Li2HfF6 (space group P-31m) by HSE06 -> bulk modulus calculated with the HSE06 hybrid functional 60 GPa, shear modulus calculated with the HSE06 hybrid functional 38 GPa, HSE06 Young's modulus 94 GPa
zircon-type LuPO4 (space group I41/amd) by HSE06 -> bulk modulus calculated with the HSE06 hybrid functional 153 GPa, shear modulus calculated with the HSE06 hybrid functional 73 GPa, HSE06 Young's modulus 188 GPa [observed: bulk modulus = 184 GPa (powder, high-pressure X-ray diffraction), shear modulus = 73.3 GPa (Hill average of elastic constants measured by Brillouin scattering), Young's modulus = 192.1 GPa (Hill average of elastic constants measured by Brillouin scattering)]
K2Ti(BO3)2 (space group R-3m, rhombohedral) by HSE06 -> bulk modulus calculated with the HSE06 hybrid functional 83 GPa, shear modulus calculated with the HSE06 hybrid functional 47 GPa, HSE06 Young's modulus 118 GPa
LaAuSn (space group F-43m) by HSE06 -> bulk modulus calculated with the HSE06 hybrid functional 75 GPa, shear modulus calculated with the HSE06 hybrid functional 34 GPa, HSE06 Young's modulus 89 GPa
half-Heusler TaFeSb (space group F-43m) by HSE06 -> bulk modulus calculated with the HSE06 hybrid functional 201 GPa, shear modulus calculated with the HSE06 hybrid functional 104 GPa, HSE06 Young's modulus 266 GPa
NaAgCu2O4 (space group C2/m) by HSE06 (remark: relaxed again to a volume 8% larger than its try's) -> bulk modulus calculated with the HSE06 hybrid functional 46 GPa, shear modulus calculated with the HSE06 hybrid functional 22 GPa, HSE06 Young's modulus 58 GPa
KBa2IO6 (space group Fm-3m, cubic) by HSE06 -> bulk modulus calculated with the HSE06 hybrid functional 80 GPa, shear modulus calculated with the HSE06 hybrid functional 32 GPa, HSE06 Young's modulus 84 GPa
CaMgZr2N4 (space group R-3m) by HSE06 -> bulk modulus calculated with the HSE06 hybrid functional 185 GPa, shear modulus calculated with the HSE06 hybrid functional 133 GPa, HSE06 Young's modulus 322 GPa
O3-NaCoO2 (space group R-3m, rhombohedral) by HSE06 -> bulk modulus calculated with the HSE06 hybrid functional 161 GPa, shear modulus calculated with the HSE06 hybrid functional 107 GPa, HSE06 Young's modulus 262 GPa
CaBe4CN2 (space group P4/mmm, tetragonal) by HSE06 -> bulk modulus calculated with the HSE06 hybrid functional 169 GPa, shear modulus calculated with the HSE06 hybrid functional 100 GPa, HSE06 Young's modulus 252 GPa
NaCuO2 (space group Cmcm, orthorhombic) by HSE06 -> bulk modulus calculated with the HSE06 hybrid functional 53 GPa, shear modulus calculated with the HSE06 hybrid functional 25 GPa, HSE06 Young's modulus 65 GPa
CoO(OH) (space group Pmn21, orthorhombic) by HSE06 -> bulk modulus calculated with the HSE06 hybrid functional 231 GPa, shear modulus calculated with the HSE06 hybrid functional 161 GPa, HSE06 Young's modulus 393 GPa
AcOCl (space group P4/nmm, tetragonal) by HSE06 -> bulk modulus calculated with the HSE06 hybrid functional 68 GPa, shear modulus calculated with the HSE06 hybrid functional 33 GPa, HSE06 Young's modulus 85 GPa
Zn2TiGeN4 (space group I-4, tetragonal) by HSE06 -> bulk modulus calculated with the HSE06 hybrid functional 178 GPa, shear modulus calculated with the HSE06 hybrid functional 80 GPa, HSE06 Young's modulus 209 GPa
K2PdC2 (space group P-3m1, trigonal) by HSE06 -> bulk modulus calculated with the HSE06 hybrid functional 35 GPa, shear modulus calculated with the HSE06 hybrid functional 16 GPa, HSE06 Young's modulus 41 GPa
TlAgSe (space group Pnma, orthorhombic) by HSE06 -> bulk modulus calculated with the HSE06 hybrid functional 39 GPa, shear modulus calculated with the HSE06 hybrid functional 13 GPa, HSE06 Young's modulus 34 GPa